We ran DFT-PBEsol on La1 Nb2 O8 Sc1 (I-4) and found that its mean atomic volume is 12 A^3/atom. We ran PBE+D3(BJ) on S2 Se4 Sn3 (R3) and found that its mean atomic volume is 25 A^3/atom. When Al3 Cu1 (Pm-3m) is calculated with DFT-PBEsol, the mean atomic volume is 15 A^3/atom. When La1 O1 Sb1 Se2 (P4/nmm) is calculated with DFT-PBE, the mean atomic volume is 25 A^3/atom. When Ag1 Cl6 Cs1 K1 Sb1 (F-43m) is calculated with DFT-PBE, the mean atomic volume is 31 A^3/atom. In the lab, TiO2 (I41/amd) shows a volume of 11.17 Å³/atom (diffraction). When anatase TiO2 (I41/amd) is calculated with SevenNet-l3i5 (machine-learned potential), the mean atomic volume is 12 A^3/atom. We ran DFT-PBEsol on CaN2 (I4/mmm) and found that its mean atomic volume is 12 A^3/atom. We ran SevenNet-l3i5 (machine-learned potential) on Bi1 Ga5 Sb4 (R3m) and found that its mean atomic volume is 30 A^3/atom. We ran DFT-PBE on Ce1 Cu2 Ge2 (I4/mmm) and found that its mean atomic volume is 18 A^3/atom. Experimentally, WSi2 (I4/mmm) has a volume of 13.48 Å³/atom (diffraction). When tetragonal WSi2 (I4/mmm) is calculated with PW91, the mean atomic volume is 14 A^3/atom. Experimentally, Cu1 O1 (C2/c) has a volume of 10.13 Å³/atom (diffraction). We ran DFT-PBE on Cu1 O1 (P42/mmc) and found that its mean atomic volume is 11 A^3/atom. When In5 Sb3 (I4/mmm) is calculated with DFT-r2SCAN, the mean atomic volume is 27 A^3/atom.